First-principles data

| formula | space group | case | functional | remark | result | measured |
|---|---|---|---|---|---|---|
| antiperovskite Sr₃SnO | #221 | - | PET-MAD-S 1.6 (machine-learned potential) | without LO-TO splitting | highest phonon wavenumber at q = 0 (without LO–TO splitting) 256 1/cm | - |
| InGa2BSb4 | P3m1 | - | PET-OMat-S (machine-learned potential) | without LO-TO splitting | highest phonon wavenumber at q = 0 (without LO–TO splitting) 494 1/cm | - |
| tetragonal RbCuAlN₂ | #115 | - | r²SCAN | - | average DOS within approximately ±0.2 eV of the Fermi level 0.134 states/eV per atom; spin polarization near the Fermi level 19.59 %; maximum local spin moment 0.455 μB | - |
| ZnSn₃O₄ | - | two-dimensional structure | PBEsol+U | doubtful | E_vac − E_VBM 5.36 eV | - |
| tetragonal TiGeO₄ | #113 | - | MACE-MPA-0+D3(BJ) (machine-learned potential) | - | formation energy -2.53 eV per atom | - |
| orthorhombic ordered TaSi₀.₅Ge₀.₅ | #47 | - | GGA-PBE | - | ρ 11.68 g/cc; mean nearest-neighbour distance 2.626 Å; length of lattice vector a 3.561 Å; lattice constant b 3.861 Å; lattice parameter c 4.785 Å; Ta-site bond length averaged over the 12 nearest neighbours 2.894 Å | - |
| orthorhombic TaCo₂Ni | #25 | - | RPBE | - | average DOS within approximately ±0.2 eV of the Fermi level 0.827 states/eV per atom; mean carrier speed at the Fermi energy 2.759 10⁵ m/s; spin polarization near the Fermi level -41.39 %; maximum local spin moment 1.419 μB | - |
| monoclinic PbCdTe₂ | #8 | - | GGA-PBE | - | mean carrier speed at the Fermi energy 3.600 10⁵ m/s | - |
| orthorhombic sodium tetrafluoroborate | - | +3.6% shear strain between [010] and [001] | r²SCAN | - | computed direct band gap 9.370 eV | - |
| enargite Cu₃AsS₄ | - | +0.5% biaxial strain in the (001) plane | GGA-PBE | - | volume per atom 19.0 A^3/atom | unstrained Cu3AsS4 (Pmn21): volume = 18.46 Å³/atom (diffraction) |
| monoclinic Pt₆CoNiSi₈ | #8 | +3% biaxial strain in the (001) plane, other dimensions held | GGA-PBE | - | average DOS within approximately ±0.4 eV of the Fermi level 0.314 states/eV per atom; strain energy 30.14 meV/atom; average in-plane stress (tensile positive) 10.05 GPa | - |
| tetragonal KMgSb | #129 | - | PW91 | - | computed direct band gap 1.384 eV | - |
| vacancy-ordered double perovskite cesium hexachlorotungstate(IV) | - | - | GGA-PBEsol | - | volume per atom 28.8 A^3/atom | volume = 29.87 Å³/atom (293 K, diffraction) |
| monoclinic scandium aluminate (ScAlO₃) | #8 | - | GGA-PBEsol | - | computed bandgap energy 3.93 eV | - |
| trigonal Al₈P₂N₃Sb₃ | #156 | - | r²SCAN | - | ρ 3.887 g/cc; mean nearest-neighbour distance 2.230 Å; length of lattice vector a 3.526 Å; lattice parameter c 27.18 Å; N-site bond length averaged over the 4 nearest neighbours 2.022 Å | - |
| orthorhombic TaNb₂ | #69 | -2.4% biaxial strain in the (001) plane | GGA-PBE | - | average DOS within approximately ±0.2 eV of the Fermi level 1.461 states/eV per atom; mean carrier speed at the Fermi energy 4.587 10⁵ m/s; strain energy 14.27 meV/atom; average in-plane stress (tensile positive) -5.240 GPa | - |
| MgCu6Zn | P4/mmm | +0.8% biaxial strain in the (110) plane | r²SCAN | - | volume per atom 12.6 A^3/atom | - |
| monoclinic ordered Ga₀.₅Al₁.₅O₃ | #8 | - | GGA-PBEsol | - | hole effective mass m_h* harmonically averaged over directions 4.164 m_e | - |
| monoclinic ordered PdNiGe₀.₅Si₁.₅ | #6 | -0.75% biaxial strain in the (001) plane | GGA-PBEsol | - | volume per atom 13.5 A^3/atom | - |
| orthorhombic NbW₃S₈ | #25 | - | GGA-PBEsol | doubtful | average DOS within approximately ±0.4 eV of the Fermi level 0.230 states/eV per atom | - |
| Ta2CoCuSn2 | P3m1 | - | WC | - | computed bandgap energy 0.00 eV | - |
| orthorhombic ordered SrZr₀.₂₅Ti₀.₇₅O₃ | #47 | -0.5% biaxial strain in the (010) plane | GGA-PBEsol | - | volume per atom 12.3 A^3/atom | - |
| trigonal Co₃Ni₄Si₄ | #156 | - | r²SCAN | doubtful: it includes the strain energy of another functional's geometry | formation energy -0.33 eV per atom | - |
| rhombohedral Hf₂Ta₃C₅ | #166 | +0.5% uniaxial strain along [1-100] | GGA-PBEsol | - | average DOS within approximately ±0.2 eV of the Fermi level 0.255 states/eV per atom; strain energy 0.370 meV/atom; longitudinal stress in uniaxial tension (+) or compression (−) 2.486 GPa | - |